{"formula": "MoNbSe3Te", "sg": "P3m1", "case": "-1% isotropic strain within the (0001) plane", "xc": "rev-vdW-DF2", "volume [Å³/atom]": 22.1}
{"formula": "Al2AgCo", "sg": "P4/mmm", "xc": "MACE-MPA-0 (machine-learned potential)", "volume [Å³/atom]": 13.8}
{"formula": "ZnBe2F6", "sg": "C222", "case": "+2.4% isotropic strain within the (001) plane", "xc": "DFT-r2SCAN", "volume [Å³/atom]": 15.0}
{"formula": "B2 AlIr", "case": "under 4 GPa pressure", "xc": "MACE-MPA-0 (machine-learned potential)", "volume [Å³/atom]": 13.4}
{"formula": "TiGe2", "sg": "Cmcm", "xc": "DFT-PBE", "volume [Å³/atom]": 16.4, "measured": "TiGe2 (Fddd): volume 15.97 Å³/atom (diffraction)"}
{"formula": "Co8MoNb2Ta", "sg": "R3m", "case": "+2% isotropic strain within the (0001) plane", "xc": "DFT-PBEsol", "volume [Å³/atom]": 12.4}
{"formula": "GaAlSb2", "sg": "P-4m2", "xc": "DFT-PBE", "volume [Å³/atom]": 30.0}
{"formula": "NiFeMn", "sg": "P3m1", "case": "-1.5% [0001] uniaxial strain", "xc": "optB88-vdW", "volume [Å³/atom]": 10.4}
{"formula": "Ti2SrBaO6", "sg": "P4mm", "case": "-1.6% [110] uniaxial strain", "xc": "DFT-PBEsol", "volume [Å³/atom]": 12.2}
{"formula": "ordered AlP0.5As0.5", "sg": "Cm", "xc": "DFT-PBE", "volume [Å³/atom]": 22.1}
{"formula": "TaNb2N3", "sg": "P2/m", "xc": "PET-OMat-S (machine-learned potential)", "volume [Å³/atom]": 11.0}
{"formula": "Sn4S2SeTe", "sg": "C2/m", "case": "+0.5% biaxial strain in the (100) plane", "xc": "DFT-PBEsol", "volume [Å³/atom]": 26.0}
{"formula": "SiGe", "sg": "R-3m", "case": "-0.5% biaxial strain in the (0001) plane", "xc": "Tersoff (force field)", "volume [Å³/atom]": 21.1}
{"formula": "Pd3TaTi2Si3", "sg": "Amm2", "xc": "MACE-MPA-0 (machine-learned potential)", "volume [Å³/atom]": 14.9}
{"formula": "TiS", "sg": "P63/mmc", "xc": "DFT-PBEsol", "volume [Å³/atom]": 14.3, "measured": "volume 15.18 Å³/atom (diffraction)"}
{"formula": "Zn6S5Se", "sg": "P3m1", "case": "-2% biaxial strain in the (0001) plane", "xc": "Stillinger-Weber (force field)", "volume [Å³/atom]": 19.9}
{"formula": "ordered Ge0.25Si0.75", "sg": "R3m", "xc": "DFT (LDA)", "volume [Å³/atom]": 20.1}
{"formula": "Al6Co5Rh", "sg": "P4/mmm", "xc": "DFT (LDA)", "volume [Å³/atom]": 11.3}
{"formula": "TiGeSi2N4O2", "sg": "P1", "case": "-2.4% [010] uniaxial strain", "xc": "MACE-MPA-0 (machine-learned potential)", "volume [Å³/atom]": 13.3}
{"formula": "ordered Si0.125Ge0.875", "sg": "P3m1", "xc": "DFT-PBEsol", "volume [Å³/atom]": 22.9}
{"formula": "TiHfPb2O6", "sg": "P4mm", "case": "+2% isotropic strain within the (001) plane", "xc": "SCAN", "volume [Å³/atom]": 13.5}
{"formula": "Ag2RhMn", "sg": "Fm-3m", "case": "under 3 GPa pressure", "xc": "PET-OMat-S (machine-learned potential)", "volume [Å³/atom]": 15.2}
{"formula": "Sn2GeSiO8", "sg": "Cmm2", "case": "-3% uniaxial strain along [001]", "xc": "DFT-PBEsol", "volume [Å³/atom]": 10.2}
{"formula": "CrKF3", "sg": "C2/m", "case": "-1.6% isotropic strain within the (001) plane", "xc": "DFT-PBE", "volume [Å³/atom]": 15.0, "measured": "unstrained CrKF3 (C2/m): volume 14.55 Å³/atom (diffraction)"}